{"compound": "trigonal zinc germanium nitride", "space_group": "P3m1, no. 156", "method": "PET-OMat-S (machine-learned potential)", "relative energy E_rel (reference: P21/c structure) [meV/atom]": 112.7}
{"compound": "Ag3AsSe3", "space_group": "R3c", "system": "+1% biaxial strain in the (0001) plane", "method": "PBEsol", "unit cell dimension a [angstrom]": 11.45, "c-axis lattice parameter [angstrom]": 8.270, "crystal density [g/cm3]": 6.741, "mean nearest-neighbor separation [angstrom]": 2.500, "minimum first-shell distance around Se [angstrom]": 2.457, "maximum first-shell bond length around selenium [angstrom]": 2.739, "measured": "unstrained Ag3AsSe3 (R3c): a = 11.299, c = 8.759 Å (diffraction)"}
{"compound": "InGaP2", "space_group": "P3m1", "method": "GFN1-xTB (tight binding)", "lowest Γ-point phonon frequency excluding acoustic modes (imaginary reported as negative) [cm-1]": 54.41}
{"compound": "monoclinic TaW3Se5Te3", "space_group": "Pm, no. 6", "method": "PBE+D3(BJ)", "remark": "doubtful", "near-Fermi-level density of states (DOS, window half-width ≈ 0.4 eV) [states/eV per atom]": 0.293}
{"compound": "Zn4SSe2Te", "space_group": "I-4", "system": "+0.75% uniaxial strain along [100]", "method": "PBE", "total energy per atom referenced to zero strain [meV/atom]": 0.177, "tension-positive uniaxial stress [GPa]": 0.355}
{"compound": "orthorhombic La2BiSb3", "space_group": "Aem2, no. 39", "system": "under biaxial strain of -1% in the (001) plane", "method": "LDA", "theoretical bandgap [eV]": 0.00}
{"compound": "tetragonal Sr2SnNbO6", "space_group": "P4/mmm, no. 123", "method": "PBE", "near-Fermi-level density of states (DOS, window half-width ≈ 0.2 eV) [states/eV per atom]": 0.413}
{"compound": "hexagonal Ti3C2Si", "space_group": "P63/mmc, no. 194", "method": "PBEsol", "near-Fermi-level density of states (DOS, window half-width ≈ 0.4 eV) [states/eV per atom]": 0.301, "VRH shear modulus G [GPa]": 150.6, "aggregate Young's modulus Y (VRH) [GPa]": 360.0, "second-order elastic constant C11 [GPa]": 386.1, "second-order elastic constant C12 [GPa]": 94.58, "second-order elastic constant C13 [GPa]": 109.5, "measured": "shear modulus = 138 GPa (speed of sound), Young's modulus = 320 GPa (312 MAX phase, ceramic, approximate)"}
{"compound": "orthorhombic Mn3Rh2O8", "space_group": "Cmce, no. 64", "method": "r2SCAN", "total magnetic moment per atom [μB/atom]": 0.85}
{"compound": "ZrW2TiSi4", "space_group": "Pmm2", "system": "+0.5% biaxial strain in the (100) plane", "method": "SevenNet-0 (machine-learned potential)", "volume [Å3/atom]": 15.8}
{"compound": "rhombohedral Rb2VTe3O12", "space_group": "R-3m, no. 166", "method": "PBE+U", "ΔEf [eV per atom]": -1.83}
{"compound": "Sc2InYN4", "space_group": "Cmmm", "method": "PBE", "remark": "without LO-TO splitting", "highest Γ-point phonon frequency [cm-1]": 606}